InBi (space group P4/nmm), compare: structure by RPBE -> volume in RPBE 32.60 Å³ per atom, formation energy in RPBE 0.002 eV per atom [lab value: volume 29.88 Å³/atom (diffraction)]
ReV₂LiO₉ (space group P4/n), compare: mixture by RPBE -> volume in RPBE 20.90 Å³ per atom, formation energy in RPBE -2.028 eV per atom
In₃Sr (space group P6₃/mmc), compare: mixture by RPBE -> volume in RPBE 31.01 Å³ per atom, formation energy in RPBE -0.309 eV per atom
fluorite-type PtGa2 (space group Fm-3m), compare: mixture by RPBE -> volume in RPBE 18.53 Å³ per atom, formation energy in RPBE -0.574 eV per atom [lab value: volume 17.21 Å³/atom (diffraction)]